SrLa8Sc7O24(021) surface (P-1)
functional: r2SCAN meta-GGA
surface energy: 0.96 J/m2

Hf3GeO8 (I-42m), neutral O vacancy
functional: HSE06 hybrid DFT
change of the net moment by a vacancy: 0.00 μB

CaZnIn (Pnma)
functional: r²SCAN+rVV10
bulk modulus: 51 GPa

AgPd2F5 (C2/m)
functional: r²SCAN+rVV10
density: 6.24 g/cm³
energy above competing phases: 65 meV/atom
cohesive energy: 3.37 eV/atom

B2 NdTl, spin-paired calculation
functional: r2SCAN meta-GGA
density: 9.86 g/cm³
states at Fermi level: 0.613 per eV per atom

Na5GaGe2 (P21/m)
functional: r2SCAN meta-GGA
shear modulus: 12 GPa
Young's modulus: 31 GPa

Mg2MnGa3 (Cmcm)
functional: r2SCAN meta-GGA
bulk modulus: 63 GPa

Cs2AsP2 (Fmmm)
functional: HSE06 hybrid DFT
calculated band gap: 1.07 eV

ordered Mg0.25Cd0.75Te (Amm2)
functional: HSEsol
volume: 33.9 Å³/atom

AgCdGaTe3 (Cm)
functional: a fit to the RPA's screening (on r²SCAN's bands)
inverse range of the screening: 1.14 Å⁻¹

DyIr2Si2 (I4/mmm), (001) surface, another cut
functional: r2SCAN meta-GGA
work function: 2.89 eV

Ag8Hg7CrSb8Se16 (P1)
functional: r²SCAN+rVV10
remark: the magnetic order is undecided
largest atomic moment: 3.42 μB
magnetisation: 0.04 T
lead of parallel spins over the best other order: 1 meV per magnetic atom

AlSiTe3 (P-31m)
functional: the study of doping limits (r²SCAN+rVV10, against HSE06's band edges)
p-type doping limit above the valence-band top: 0.05 eV
n-type doping limit below the conduction-band bottom: 0.019 eV

BaZrF6 (Cmme)
functional: r2SCAN meta-GGA
volume: 15.0 Å³/atom
expt.: volume = 15.02 Å³/atom (293 K, diffraction)

Te17Se12 (P1)
functional: r²SCAN+rVV10
formation energy: 0.00 eV/atom

Hg2ZnTe3 (Cc)
functional: HSE06 hybrid DFT
calculated band gap: 0.65 eV